* Ni1 Pd9 Sn2 [P4/mmm, No. 123]: r2SCAN density of states at the Fermi level with spin-orbit coupling 0.68 per eV per atom
* Mg1 Mn3 Te4 [P4̄m2, No. 115]: r²SCAN+rVV10 VB1–VB2 splitting in the spin channel of the VBM 0.01 eV
* I1 In1 O6 Sr1 [P3̄1c, No. 163]: r2SCAN average QTAIM atomic volume of Sr 17.9 Å³, average QTAIM atomic volume of In 12.1 Å³, average QTAIM atomic volume of I 8.4 Å³, average QTAIM atomic volume of O 15.8 Å³
* Cs2CuP [Cmcm]: r²SCAN+rVV10 bulk/shear modulus ratio 3.45, longitudinal wave speed cL 2.58 km s⁻¹, transverse wave speed cT 1.18 km s⁻¹, mean sound velocity vm 1.33 km s⁻¹, Debye temperature 125 K, κph,min 0.27 W m⁻¹ K⁻¹
* Cd1 H6 K2 Os1 [P3̄m1, No. 164]: r²SCAN shifted to the HSE06 gap ordinary-ray index of refraction at a wavelength of 589 nm 1.81, nc(589 nm) 2.17
* P1 Pd1 Si1 [C2/m, No. 12]: r2SCAN absorptive part ε2 of the interband dielectric function averaged from 800 to 2500 nm 9.0
* Ag1 Pd2 Y8 [C2/m, No. 12]: r2SCAN calculated VBM–CBM gap 0.0 eV
* AsP3 [Pm]: r²SCAN+rVV10 electron effective mass m* (in-plane) 0.18 m_0, m*_DOS (electrons) 0.24 m_0, conduction band effective density of states Nc at 300 K 2.9e+18 cm⁻³, energy difference between the first and second conduction bands 1.57 eV, effective mass of a hole (m*h) 0.42 m_0, in-plane hole mass 0.36 m_0
* As1 Bi1 Pd3 [Immm, No. 71]: r2SCAN spectral width of the indefinite-permittivity range 0.00 eV, absorptive part ε2 of the interband dielectric function averaged from 800 to 2500 nm 50
* As3 Au1 Ba2 [Fmmm, No. 69]: r²SCAN+rVV10 bulk resistivity times mean free path along the axis where the product is largest 84.6 ×10⁻¹⁶ Ω m²
* Ca1 Ge2 Pt2 [P4/nmm, No. 129]: r2SCAN reflectance (λ = 450 nm) 44 %, reflectance (λ = 550 nm) 63 %, reflectance (λ = 633 nm) 67 %, reflectance (λ = 650 nm) 68 %
* Au2 Mn1 Zn8 [Immm, No. 71]: r2SCAN electric field gradient Vzz at Mn -2.28 ×10²¹ V/m², EFG asymmetry parameter η at the Mn site 0.98, size of the Mn NMR quadrupolar coupling CQ 18.2 MHz, position of the highest-frequency peak in the manganese NQR spectrum 4.82 MHz
* Al1 Sr2 Zn1 [P2₁/m, No. 11]: r2SCAN volume 32 Å³/atom
* Co2 Ir1 Mo1 [Amm2, No. 38]: r2SCAN formation energy from the elements -0.1 eV/atom
* Cs3 O6 Rb1 Se2 [P3̄m1, No. 164]: r²SCAN+rVV10 nearest-neighbour Se–O distance 1.70 Å, nearest-neighbour Rb–O distance 2.78 Å, nearest-neighbour Cs–O distance 3.07 Å
* Cu2 Np1 Ra2 Se5 [C2/m, No. 12]: r²SCAN+rVV10 shifted to the HSE06 gap refractive index in the long-wavelength limit 2.72, optical dielectric constant 7.41, refractive index at a wavelength of 589 nm 2.66, birefringence in the long-wavelength limit 0.327, birefringence (λ = 589 nm) 0.664, E_onset (direct absorption, α = 1/μm) 1.54 eV
* Np2 O6 Y1 [P1̄, No. 2]: r²SCAN+U magnetisation μ0M 0.50 T
* Au1 Cu1 O2 [P6₃/mmc, No. 194]: r2SCAN magnetic moment per atom 0.4 μB/atom
* Pd2Zn3 [R-3m]: r2SCAN reflectance (λ = 450 nm) 50 %, reflectance (λ = 550 nm) 66 %, reflectance (λ = 633 nm) 70 %, reflectance (λ = 650 nm) 70 %
* B1 Bi2 Hf6 [P6̄2m, No. 189]: r2SCAN color coordinate L* 77, a* (CIELAB colour) -2, b* value 7, CIELAB chroma C* 7
* Br6 Na1 Pu1 Y1 [P3̄1c, No. 163]: r²SCAN+U energy above hull (E_hull) 1 meV per atom, theoretical density 4.51 g cm⁻³
* Ta3C2P [P63/mmc]: r2SCAN average net Bader charge per Ta atom 1.79 e, average net Bader charge per C atom -1.99 e, average net Bader charge per P atom -1.39 e
* Sc2Mg [I4/mmm]: r2SCAN nearest-neighbour Sc–Mg distance 3.21 Å
* vanadium(III) chloride [P1̄, No. 2]: GW (G₀W₀@r²SCAN) calculated minimum direct energy gap 2.21 eV, calculated band gap with SOC 2.10 eV, Z_VBM 0.67, renormalisation factor Z at the conduction-band minimum 0.66; vs experiment: VCl3 (R-3): band gap 2.08 eV (film, 1 layer, 4.3 K, scanning tunnelling spectroscopy)
* Ge1 In3 Sr2 [Pmm2, No. 25]: r2SCAN imaginary part of the interband dielectric function at 0.5 eV 19, imaginary part of the interband dielectric function at 0.75 eV 12, imaginary part of the interband dielectric function at 1 eV 12, imaginary part of the interband dielectric function at 1.25 eV 9.1, imaginary part of the interband dielectric function at 1.5 eV 11, imaginary part of the interband dielectric function at 2 eV 23
* Li2 Np1 O6 Pm1 [R3̄, No. 148]: r2SCAN (remark: 4f levels left out) energy above hull (E_hull) 60 meV per atom, theoretical density 6.24 g cm⁻³
* In2 Ir1 Rh1 [Fm3̄m, No. 225]: r2SCAN density of states at the Fermi level with spin-orbit coupling 0.57 per eV per atom
* As1 S2 Sc4 [Cmcm, No. 63]: r2SCAN Sc 3d PDOS at EF (states/eV/Sc atom) 0.82, As 4s PDOS at EF (states/eV/As atom) 0.007, As 4p PDOS at EF (states/eV/As atom) 0.038, S 3p PDOS at EF (states/eV/S atom) 0.047
* Au3 Cu1 Y3 [Imm2, No. 44]: r2SCAN σ_abs/V for a small spherical nanoparticle in water at λ = 400–700 nm 32 μm²/μm³, σ_abs/V for a small spherical nanoparticle in water at λ = 700–1350 nm 4.4 μm²/μm³
* Dy2 Ni3 Si5 [Ibam, No. 72]: r2SCAN Re(ε) at 633 nm 3.8, imaginary relative permittivity (2nk) at 633 nm 18
* B4 Mg1 Ti1 [P6/mmm, No. 191]: r2SCAN imaginary part of the interband dielectric function at 3 eV 9.6, imaginary part of the interband dielectric function at 5 eV 7.3
* Pr3Ni6Ga2 [Im-3m]: r2SCAN nearest-neighbour Ni–Ga distance 2.50 Å, nearest-neighbour Pr–Ni distance 2.84 Å